Simulation summary

Task: estimate the r2SCAN result for SrYAgSe3 in Cmcm.
Answer: enthalpy of formation -1.75 eV atom⁻¹

Task: estimate the r2SCAN result for CaMgAu5 in I-4m2.
Answer: enthalpy of formation -0.57 eV atom⁻¹

Q: What does r2SCAN+rVV10 give for manganese bismuth selenide in C2/m, no. 12?
A: The enthalpy of formation is -0.58 eV atom⁻¹.

Q: What does r2SCAN+rVV10 give for samarium niobate in C2/c, no. 15?
A: The enthalpy of formation is -3.49 eV atom⁻¹.

Q: What does r2SCAN give for Pb5Zr2Ti3O15 in Pmm2?
A: The enthalpy of formation is -2.60 eV atom⁻¹.

When MgO (Fm-3m) is measured, the formation enthalpy is -143.84 kcal/mol (periclase).
Q: What does r2SCAN give for MgO in Fm-3m?
A: The enthalpy of formation is -2.97 eV atom⁻¹.

Task: estimate the r2SCAN result for TlSr7Mg16O24 in Fmmm.
Answer: enthalpy of formation -2.79 eV atom⁻¹

Task: estimate the r2SCAN result for Sc3Pt7Si4 in C2/m, no. 12.
Answer: enthalpy of formation -1.12 eV atom⁻¹

Q: What does r2SCAN give for ZnSn(BO3)2 in R-3, no. 148?
A: The enthalpy of formation is -2.19 eV atom⁻¹.

Measurements on Cu3SbS4 (I-42m) find a formation enthalpy of -200 kJ/mol, or -0.259 eV/atom (298 K, EMF).
Task: estimate the r2SCAN+rVV10 result for famatinite Cu3SbS4.
Answer: enthalpy of formation -0.31 eV atom⁻¹

Q: What does HSE06 give for Bi2Fe4O9 in Pbam?
A: The enthalpy of formation is -1.56 eV atom⁻¹.

Task: estimate the r2SCAN result for UNiSb2 in P4/nmm, no. 129.
Answer: enthalpy of formation -0.54 eV atom⁻¹

Task: estimate the r2SCAN+rVV10 result for Cs2HoF5 in Pnma.
Answer: enthalpy of formation -3.81 eV atom⁻¹

Q: What does r2SCAN give for BeCdGe2Sb4 in I-4, no. 82?
A: The enthalpy of formation is 0.02 eV atom⁻¹.

Measurements on Pb3O4 (P42/mbc) find a formation enthalpy of -734.7 kJ/mol, or -1.088 eV/atom (tetragonal, 298 K).
Task: estimate the r2SCAN result for tetragonal red lead.
Answer: enthalpy of formation -1.17 eV atom⁻¹

Q: What does r2SCAN give for scheelite-type rubidium periodate?
A: The enthalpy of formation is -0.75 eV atom⁻¹.

Measurements on Ag0.5Au0.5 (alloy, Fm-3m) find a formation enthalpy of -0.95 kcal/mol, or -0.0412 eV/atom (solid solution).
Q: What does r2SCAN give for AgAu in R-3m, no. 166?
A: The enthalpy of formation is -0.06 eV atom⁻¹.

Task: estimate the HSEsol result for Ba16Zr3Ti12RuO48 in P1.
Answer: enthalpy of formation -3.29 eV atom⁻¹

Task: estimate the r2SCAN result for ScTi63 in Fmm2, no. 42.
Answer: enthalpy of formation 0.02 eV atom⁻¹

Q: What does r2SCAN+rVV10 give for HgMnCl4 in R-3m?
A: The enthalpy of formation is -1.23 eV atom⁻¹.

Task: estimate the r2SCANh result for LaBi7Ti16O44 in P1.
Answer: enthalpy of formation -2.87 eV atom⁻¹

Task: estimate the r2SCAN result for Cr2GaN MAX phase.
Answer: enthalpy of formation -0.46 eV atom⁻¹

Q: What does r2SCAN give for Fe2CrAl in Fm-3m?
A: The enthalpy of formation is 0.00 eV atom⁻¹.

Q: What does r2SCAN give for Ca10AlTi8TaSi10O50 in P-1, no. 2?
A: The enthalpy of formation is -3.31 eV atom⁻¹.

Measurements on Pt2Si (I4/mmm) find a formation enthalpy of -0.64 eV/atom (298.15 K, calorimetry).
Task: estimate the r2SCAN result for diplatinum silicide in I4/mmm, no. 139.
Answer: enthalpy of formation -0.77 eV atom⁻¹

Q: What does r2SCANh give for Sr16Rh8Ta7PO48 in I4/m, no. 87?
A: The enthalpy of formation is -2.71 eV atom⁻¹.

Q: What does r2SCAN+D4 give for SiSeS in P21/c?
A: The enthalpy of formation is -0.63 eV atom⁻¹.

Task: estimate the r2SCAN result for MgZrO3 in R-3.
Answer: enthalpy of formation -3.36 eV atom⁻¹

Q: What does r2SCAN give for Bi2In4O9 in Pbam?
A: The enthalpy of formation is -1.59 eV atom⁻¹.

Q: What does r2SCAN give for Hf7Zr8OsO32 in P1, no. 1?
A: The enthalpy of formation is -3.55 eV atom⁻¹.

Q: What does r2SCAN+rVV10 give for Nd5Tl2Te2 in Cmce, no. 64?
A: The enthalpy of formation is -1.04 eV atom⁻¹.

Experimentally, Ca3(PO4)2 (phase not stated) has a formation enthalpy of -4120.8 kJ/mol (single crystal, 298 K).
Task: estimate the r2SCAN result for tuite (tricalcium phosphate) (spin-paired calculation).
Answer: enthalpy of formation -3.12 eV atom⁻¹